{"compound": "Ti5Si3O", "space_group": "P6_3/mcm", "system": "Zr on the Ti site (Zr_Ti) (8-fold site), 5% Zr-doped", "method": "PBEsol+DMFT", "largest lasting moment of a d shell in the paramagnet [μB]": 0.145, "largest instantaneous moment of a d shell [μB]": 1.647}
{"compound": "MgPb4Se5(010) surface", "space_group": "C2/m", "system": "slab thickness = 8.4 Å", "method": "MACE-MPA-0 (machine-learned potential)", "surface energy [J/m²]": 0.2}
{"compound": "tetragonal Pt2Si", "system": "Bi on the Pt site (Bi_Pt), on 1 of 32 sublattice sites", "method": "rev-vdW-DF2", "remark": "doubtful: it includes the strain energy of another functional's geometry", "substitution energy [eV]": 4.0}
{"compound": "HgZn4S3Te2", "space_group": "Cm", "system": "neutral Te interstitial, 30-atom cell, from the pure elements", "method": "r2SCAN", "defect formation energy [eV]": 2.8}
{"compound": "TaNb2Ru5(100) surface", "space_group": "Pbam", "system": "slab thickness = 5.4 Å", "method": "HSE06", "work function [eV]": 4.2}
{"compound": "Pb3Sn2HgTe6", "space_group": "Pm", "system": "Sb on the Te site (Sb_Te) (next to 5 Pb and 1 Sn), on 1 of 12 sublattice sites", "method": "BLYP", "remark": "doubtful: it includes the strain energy of another functional's geometry", "substitution energy [eV]": 1.2}
{"compound": "InAsS4", "space_group": "I-4", "system": "Ru on the As site (Ru_As), on 1 of 5 sublattice sites", "method": "HSE06", "remark": "doubtful: it includes the strain energy of another functional's geometry", "substitution energy [eV]": 0.7}
{"compound": "SrTcO3", "space_group": "C2/m", "system": "(110) surface, 10.4 Å film", "method": "HSE06", "ionization potential [eV]": 4.3}
{"compound": "BaPbVO4", "space_group": "Cmcm", "method": "HSE06", "remark": "doubtful: it includes the strain energy of another functional's geometry", "energy of mixing from Ba2VO4 and Pb2VO4 in the I4/mmm structure [meV/atom]": 15.91}
{"compound": "epsilon-InSe", "space_group": "P-6m2", "method": "HSE06@PBE", "theoretical band gap [eV]": 1.0, "expt.": "band gap = 1.31 eV (4 K, near-band-edge photoluminescence peak)"}
{"compound": "MoIr3", "space_group": "P6_3/mmc", "system": "Y on the Mo site (Y_Mo), on 1 of 6 sublattice sites", "method": "PBEsol", "substitution energy [eV]": -0.3}
{"compound": "Cs4TeHI(100) surface", "space_group": "I4mm", "system": "slab thickness = 8.5 Å", "method": "PET-OMat-S (machine-learned potential)", "surface energy [J/m²]": 0.2}
{"compound": "Ru7Co5", "space_group": "P3m1", "system": "Fe on the Ru site (Fe_Ru) (site 5 of 7), 14.3% Fe-doped", "method": "r2SCAN", "remark": "not the ground state", "lattice constant a [Å]": 2.648, "lattice constant c [Å]": 24.58, "mean distance from the doped site to its 12 nearest neighbours [Å]": 2.583, "change in volume per atom [%]": -0.900}
{"compound": "Co4Pd3Pt3Ni2", "space_group": "P1", "method": "SevenNet-l3i5 (machine-learned potential)", "energy of formation [eV per atom]": 0.0}
{"compound": "AgInTe2", "space_group": "I-42d", "method": "r2SCAN", "bulk modulus [GPa]": 42, "expt.": "bulk modulus = 34.01 GPa (powder)"}
{"compound": "Ti4MoNi", "space_group": "P4/mmm", "system": "neutral Ni vacancy defect (Vac_Ni), vs. pure elements, 24 atoms/cell", "method": "MACE-MPA-0 (machine-learned potential)", "defect formation energy [eV]": 2.0}
{"compound": "HfTa3Si2", "space_group": "Fmm2", "system": "neutral C interstitial (C_i), 36-atom supercell", "method": "r2SCAN", "density of states within about 0.4 eV of the Fermi level [states/eV per atom]": 0.480}
{"compound": "IrAu2Zn5(100) surface", "space_group": "I4/mmm", "system": "slab thickness = 10.0 Å", "method": "HSE06", "remark": "doubtful: the cells may differ in a second way, such as a distortion that only some of them made, so their differences needn't come from the stated change", "work function [eV]": 4.5}
{"compound": "InGa7P5As3", "space_group": "Pm", "system": "N substituting for P (site 1 of 5), 1 in 10", "method": "LDA", "remark": "doubtful: it includes the strain energy of another functional's geometry", "substitution energy [eV]": 1.0}
{"compound": "FeCo4Pt5(110) surface", "space_group": "Pmmm", "system": "slab thickness = 8.6 Å", "method": "HSE06", "work function [eV]": 4.9}
{"compound": "SiO2", "space_group": "P6_322", "system": "Nb on the Si site (Nb_Si), on 1 of 12 sublattice sites", "method": "r2SCAN", "remark": "doubtful: the cell's symmetry or starting geometry may have kept it from a lower structure", "substitution energy [eV]": 2.7}
{"compound": "TiPtPdAu(100) surface", "space_group": "I-4m2", "system": "slab thickness = 5.9 Å", "method": "PBEsol", "surface energy [J/m²]": 2.3}
{"compound": "IrSbAs(110) surface", "space_group": "P2_1/c", "system": "slab thickness = 8.5 Å", "method": "r2SCAN", "surface energy [J/m²]": 1.6}
{"compound": "Ru4Pt(10-10) surface", "space_group": "P6_3/mmc", "system": "slab thickness = 9.4 Å", "method": "r2SCAN", "density of states within about 0.2 eV of the Fermi level [states/eV per atom]": 1.231}